r2SCAN+rVV10 gives YAgTe2 [C2/m] a formation enthalpy of -1.07 eV per atom. r2SCAN+rVV10 predicts that La$_5$PS$_4$ [I4/mmm, #139] has a formation enthalpy of -2.36 eV per atom. r2SCANh gives HgTi$_8$Sn$_{15}$O$_{32}$ [Cm, #8] a formation enthalpy of -2.17 eV per atom. r2SCAN predicts that LuTi$_2$Ga$_4$ [I4/mmm, #139] has a formation enthalpy of -0.58 eV per atom. r2SCAN0 gives RuBi7Ag8F32 [I4/mmm] a formation enthalpy of -2.10 eV per atom. HSE06 predicts that Ca$_2$Si$_5$N$_8$ [Cc, #9] has a formation enthalpy of -1.29 eV per atom. r2SCAN predicts that MgZn$_3$O$_4$ [Pm-3m, #221] has a formation enthalpy of -1.90 eV per atom. r2SCAN+U gives Sr$_2$CrWO$_6$ [C2/m, #12] a formation enthalpy of -2.79 eV per atom. r2SCAN gives WHg$_7$As$_{16}$ [P1, #1] a formation enthalpy of 0.17 eV per atom. r2SCAN+rVV10 gives K$_2$Hg$_3$Ge$_2$Se$_8$ [Aea2, #41] a formation enthalpy of -0.60 eV per atom. r2SCAN predicts that CaMgGeO$_4$ [Pnma, #62] has a formation enthalpy of -2.69 eV per atom. r2SCAN+rVV10 predicts that Mg3Hg12RuS16 [Fmm2] has a formation enthalpy of -0.41 eV per atom. r2SCAN gives Zr$_3$BiO [Cmcm, #63] a formation enthalpy of -1.26 eV per atom. r2SCAN gives ScAlCO [P63mc] a formation enthalpy of -1.93 eV per atom. r2SCAN predicts that kesterite Na$_2$ZnSnS$_4$ has a formation enthalpy of -1.00 eV per atom. r2SCAN predicts that Sc$_3$MgRu$_2$ [P4/mmm, #123] has a formation enthalpy of -0.49 eV per atom. r2SCAN+rVV10 predicts that PuNi$_2$Si$_2$ [I4/mmm, #139] has a formation enthalpy of -0.74 eV per atom. r2SCAN+rVV10 predicts that ErUTe$_4$ [Imm2, #44] has a formation enthalpy of -1.21 eV per atom. r2SCAN+rVV10 predicts that La$_3$AsO [Pm-3m, #221] has a formation enthalpy of -1.74 eV per atom. r2SCAN predicts that Mn3Co4Ga [Im-3m] has a formation enthalpy of -0.15 eV per atom. r2SCAN predicts that SrCu4Ga2 [I4/mcm] has a formation enthalpy of -0.23 eV per atom. r2SCAN predicts that Si$_2$BP [Pca2$_1$, #29] has a formation enthalpy of -0.05 eV per atom. r2SCAN predicts that Ni2TbGeP [I4mm] has a formation enthalpy of -0.93 eV per atom. r2SCANh predicts that Ca$_2$CuZn$_2$P$_3$ [P6$_3$/mmc, #194] has a formation enthalpy of -0.93 eV per atom. r2SCAN predicts that K$_3$SbS$_4$ [I-43m, #217] has a formation enthalpy of -1.07 eV per atom. r2SCAN predicts that La$_2$Mn$_2$Ge$_2$N [C2/m, #12] has a formation enthalpy of -0.91 eV per atom. r2SCAN gives Al3Au2Nd [P6/mmm] a formation enthalpy of -0.69 eV per atom. r2SCAN predicts that Hf$_4$AuC$_2$N [R-3m, #166] has a formation enthalpy of -1.20 eV per atom. r2SCAN gives PtSc7W12O48 [P1] a formation enthalpy of -2.64 eV per atom. r2SCAN+rVV10 gives ZrTiPd [P4/nmm, #129] a formation enthalpy of -0.45 eV per atom. r2SCAN gives Cu2ZnSnS4 [I-4] a formation enthalpy of -0.58 eV per atom. As measured, it has a formation enthalpy of -467.6 kJ/mol, or -0.6058 eV/atom. r2SCAN+rVV10 predicts that MgTi4Co5 [R-3m] has a formation enthalpy of -0.32 eV per atom.